First-principles data

PBE+D4 predicts that ordered InSb0.5As0.5 (Cm) (R3m ordering) has a volume of 32.0 Å³ per atom.

SevenNet-0 (machine-learned potential) gives calcite-type manganese carbonate a volume of 10.8 Å³ per atom. As measured, it has a volume of 10.29 Å³/atom (295 K, diffraction).

GGA-PBEsol predicts that KSrHfBiO6 (F-43m) (+1.5% (001) biaxial strain) has a volume of 14.5 Å³ per atom.

GGA-PBEsol gives the Ca-Au compound CaAu3 (I4/mmm) a volume of 19.2 Å³ per atom.

PET-OMat-S (machine-learned potential) gives the Al-Co-Cu compound Al2CoCu (P4/mmm) a volume of 12.4 Å³ per atom.

r²SCAN gives tantalum nitride (P63/mmc) (-1.5% (0001) biaxial strain) a volume of 10.5 Å³ per atom. In experiments on unstrained TaN (P63/mmc), the volume is 9.89 Å³/atom (diffraction).

GGA-PBEsol gives InGa2P3 (indium gallium phosphide) (R3) a volume of 21.8 Å³ per atom.

r²SCAN gives sodium lutetium sulfide (R-3m) (+1.5% axial strain in the [1-100] direction) a volume of 21.8 Å³ per atom. Measurements on unstrained NaLuS2 (R-3m) find a volume of 21.69 Å³/atom (300 K, diffraction).